Computed values

SCAN predicts that HfTaTi2Ge4Si4 (C222) (remark: doubtful: it includes the strain energy of another functional's geometry) has a formation energy of -0.43 eV/atom.

GGA-PBE predicts that tetragonal Ti<sub>2</sub>HfCN<sub>2</sub> (I4/mmm) has a formation energy of -1.43 eV/atom.

SCAN predicts that rhombohedral BiSbSeTe<sub>2</sub> (R3m) (remark: doubtful: it includes the strain energy of another functional's geometry) has a formation energy of -0.19 eV/atom.

GGA-PBE predicts that rhombohedral PtNiS<sub>2</sub> (R3m) (remark: doubtful: it includes the strain energy of another functional's geometry) has a formation energy of -0.23 eV/atom.

GGA-PBEsol predicts that Ag2Cr3Se5STe (P31m) has a formation energy of -0.32 eV/atom.

GGA-PBE gives monoclinic IrNi<sub>2</sub>Pt<sub>2</sub>Al<sub>5</sub> (Cm) a formation energy of -0.76 eV/atom.

PET-OMat-S (machine-learned potential) predicts that Heusler FeCo<sub>2</sub>In has a formation energy of 0.07 eV/atom.

revPBE gives CsMn2P2 (I4/mmm) (remark: doubtful: it includes the strain energy of another functional's geometry) a formation energy of -0.49 eV/atom.

MACE-MPA-0 (machine-learned potential) predicts that orthorhombic Ni<sub>3</sub>Sn (Pmmn) has a formation energy of -0.17 eV/atom. Experimentally, Ni3Sn (LT, P63/mmc) has a formation enthalpy of -99.6 kJ/mol (298 K, nominal composition Ni0.74Sn0.26, tin solution calorimetry).

r²SCAN gives monoclinic Sb<sub>2</sub>AsPF (C2/m) (remark: doubtful: it includes the strain energy of another functional's geometry) a formation energy of -0.50 eV/atom.

rVV10 predicts that rhombohedral GeSb<sub>2</sub>SeTe<sub>3</sub> (R3m) has a formation energy of -0.13 eV/atom.

PET-OMat-S (machine-learned potential) gives L12 Cu<sub>3</sub>Pt a formation energy of -0.15 eV/atom. Measurements on it find a formation enthalpy of -43.19 kJ/mol, or -0.1119 eV/atom (powder, direct synthesis calorimetry).

rev-vdW-DF2 predicts that rhombohedral ReAg<sub>2</sub>Cl<sub>6</sub> (R-3) has a formation energy of -0.65 eV/atom.

MACE-MPA-0 (machine-learned potential) gives tetragonal Zr<sub>2</sub>GeSiO<sub>8</sub> (I-4) a formation energy of -2.94 eV/atom.

GGA-PBEsol gives Ta2WMo2 (C2/m) (remark: doubtful: it includes the strain energy of another functional's geometry) a formation energy of -0.10 eV/atom.

PET-OMat-S+D3(BJ) (machine-learned potential) gives monoclinic In<sub>4</sub>Ga<sub>2</sub>P<sub>3</sub>As<sub>3</sub> (Cm) a formation energy of -0.20 eV/atom.